ScZrRuCo [P4mm], +1.2% biaxial strain in the (100) plane by PBEsol -> lowest optical phonon at the zone centre (negative if imaginary) 115.8 cm⁻¹
Mg<sub>2</sub>ScNbO<sub>6</sub> [R3] by SevenNet-0 (machine-learned potential) -> lowest optical phonon at the zone centre (negative if imaginary) 181.9 cm⁻¹
GeNb<sub>2</sub>GaSb<sub>2</sub> [P-4m2] by PET-OMat-S (machine-learned potential) -> lowest optical phonon at the zone centre (negative if imaginary) 90.97 cm⁻¹
orthorhombic cadmium diphosphide by r2SCAN -> lowest optical phonon at the zone centre (negative if imaginary) 57.29 cm⁻¹, mean lattice thermal conductivity at 300 K 9.284 W/(m K), mean lattice thermal conductivity at 300 K with a single isotope of each element 9.472 W/(m K) [expt.: CdP2 (P43212): thermal conductivity = 15 W/(m K) (single crystal, 300 K)]
AgSn<sub>2</sub> [Fm-3m], +0.8% biaxial strain in the (111) plane by vdW-DF -> lowest optical phonon at the zone centre (negative if imaginary) 64.60 cm⁻¹
BaCoCu<sub>2</sub>O<sub>4</sub> [P4/mmm] by PBEsol -> lowest optical phonon at the zone centre (negative if imaginary) 97.99 cm⁻¹
YSH [P6<sub>3</sub>/mmc], -2% biaxial strain in the (11-20) plane by PET-OMat-S (machine-learned potential) -> lowest optical phonon at the zone centre (negative if imaginary) 128.3 cm⁻¹
Ba2PI [R3m] by r2SCAN -> lowest optical phonon at the zone centre (negative if imaginary) 51.95 cm⁻¹, mean lattice thermal conductivity at 300 K 1.566 W/(m K), lattice thermal conductivity across the c axis at 300 K 1.901 W/(m K), lattice thermal conductivity along the c axis at 300 K 0.897 W/(m K), mean lattice thermal conductivity at 300 K with a single isotope of each element 1.570 W/(m K)
Zr<sub>4</sub>PdHg [P4/mmm] by BEEF-vdW -> lowest optical phonon at the zone centre (negative if imaginary) 67.20 cm⁻¹
CeSnO<sub>4</sub> [P4/mmm], -3% biaxial strain in the (001) plane by HISS -> lowest optical phonon at the zone centre (negative if imaginary) -308.0 cm⁻¹
CsBrF<sub>6</sub> (cesium hexafluorobromate(V)) [R-3m] by r2SCAN (remark: doubtful: two programs disagree under PBEsol) -> lowest optical phonon at the zone centre (negative if imaginary) 41.34 cm⁻¹
In5PAs4 [I-4m2] by SevenNet-l3i5+D3(BJ) (machine-learned potential) -> lowest optical phonon at the zone centre (negative if imaginary) 39.79 cm⁻¹
TaZnGaSi [I-4m2] by HSE06 -> lowest optical phonon at the zone centre (negative if imaginary) 70.30 cm⁻¹
In<sub>2</sub>Ga<sub>3</sub>P<sub>3</sub>Bi<sub>2</sub> [R3m] by r2SCAN -> lowest optical phonon at the zone centre (negative if imaginary) 20.07 cm⁻¹
Heusler HfPd<sub>2</sub>Sn, +1.6% biaxial strain in the (001) plane, other dimensions held by HSE06 -> lowest optical phonon at the zone centre (negative if imaginary) 82.59 cm⁻¹
In<sub>2</sub>SnPb [I-4m2], +1% uniaxial strain along [010] by PBEsol -> lowest optical phonon at the zone centre (negative if imaginary) 59.06 cm⁻¹
Ru<sub>2</sub>O<sub>3</sub> (diruthenium trioxide) [C2/c] by SevenNet-l3i5 (machine-learned potential) -> lowest optical phonon at the zone centre (negative if imaginary) 39.53 cm⁻¹
BaSrCu3O5 [Amm2], -3% biaxial strain in the (001) plane by PBEsol -> lowest optical phonon at the zone centre (negative if imaginary) 59.08 cm⁻¹
In<sub>2</sub>SbTe [P4/mmm] by HSE06 -> lowest optical phonon at the zone centre (negative if imaginary) 27.45 cm⁻¹
InGa<sub>3</sub>P<sub>2</sub>As<sub>2</sub> [P3m1], at 1 GPa by PBEsol -> lowest optical phonon at the zone centre (negative if imaginary) 45.76 cm⁻¹
Ba<sub>5</sub>Bi<sub>2</sub>OSe [P4/mmm] by HSE06 -> lowest optical phonon at the zone centre (negative if imaginary) -61.40 cm⁻¹
ordered Mg<sub>0.25</sub>Cd<sub>0.75</sub>Te [P3m1], +1% uniaxial strain along [1-100] by HSE06 -> lowest optical phonon at the zone centre (negative if imaginary) 25.18 cm⁻¹
Cu2ZnSiSSe3 [Cm], +0.8% biaxial strain in the (001) plane by PBE0 -> lowest optical phonon at the zone centre (negative if imaginary) 68.80 cm⁻¹
ordered Rb<sub>2</sub>S<sub>0.5</sub>Se<sub>0.5</sub> [P4/mmm], +0.5% biaxial strain in the (001) plane by PBEsol -> lowest optical phonon at the zone centre (negative if imaginary) 47.67 cm⁻¹, mean electronic relative permittivity 3.338, long-wavelength refractive index (mean over directions) 1.827, birefringence (extraordinary less ordinary index) 0.000